compound; space group; system; functional; remark; result; experiment
Bi2Ge7Te10; R3m; -; r2SCAN+rVV10; -; atomic volume 29.0 Å³/atom; -
Mn2Cu4GaAl; P4/mmm, #123; -; r2SCAN meta-GGA; -; "largest site-resolved magnetic moment 3.78 Bohr magnetons; magnetization 0.87 T; absolute DOS spin polarization at EF 6 %; FM stabilisation energy against the most favourable competing order 73 meV per magnetic atom"; -
SrSi6N8; Imm2, #44; -; DFT (PBE); -; "density ρ 3.39 g cm⁻³; decomposition energy ΔEd (compound minus competing phases) -7 meV per atom; cohesive energy Ec 5.83 eV/atom"; -
Li4Fe5MoO10; P-1, #2; -; r2SCAN+U; -; "density ρ 4.88 g cm⁻³; decomposition energy ΔEd (compound minus competing phases) 29 meV per atom"; -
FeCoRhSi; F-43m, #216; -; r2SCAN meta-GGA; -; "largest site-resolved magnetic moment 3.23 Bohr magnetons; magnetization 1.34 T; absolute DOS spin polarization at EF 53 %; FM stabilisation energy against the most favourable competing order 145 meV per magnetic atom"; -
LiFeCrNbO6; R3, #146; -; r2SCAN+U; -; atomic volume 10.3 Å³/atom; -
K2Se2S; Cmc21, #36; nonmagnetic calculation; r2SCAN meta-GGA; -; "density ρ 2.94 g cm⁻³; cohesive energy Ec 2.87 eV/atom"; -
CaTiIrO6; P21, #4; -; r2SCAN+rVV10; -; E_f -2.20 eV/atom; -
delta-Ni3Sb; -; compare: mixture; RPBE against the same mixture; -; RPBE reaction energy for formation from the competing phases 1 meV per atom; -
Mn2FeCl6; P21212, #18; -; r2SCAN+U; -; "density ρ 3.14 g cm⁻³; decomposition energy ΔEd (compound minus competing phases) 21 meV per atom"; -
HfNbSe4; R3m; -; r2SCAN+rVV10; the magnetic order is undecided; magnetic moment per atom 0.15 μ_B/atom; -
PdCu4; P42/m, #84; -; r2SCAN meta-GGA; -; "density ρ 9.80 g cm⁻³; decomposition energy ΔEd (compound minus competing phases) 11 meV per atom; cohesive energy Ec 4.00 eV/atom; DOS at the Fermi level 0.30 per eV per atom"; -
Ca3VN3; P63/m, #176; -; r2SCAN+rVV10; -; calculated band gap Eg 0.90 eV; -
Rb2LiFeMo3O12; Pnma, #62; -; r2SCAN+U; -; calculated band gap Eg 2.88 eV; -
MgAgAs; F-43m, #216; nonmagnetic calculation; r2SCAN meta-GGA; -; atomic volume 20.1 Å³/atom; MgAgAs (F-43m): volume 20.25 Å³/atom (diffraction)
ferroelectric orthorhombic HfO2; -; -; r2SCAN meta-GGA; -; calculated minimum direct energy gap 5.12 eV; HfO2 (phase not stated): smallest direct gap 5.9 eV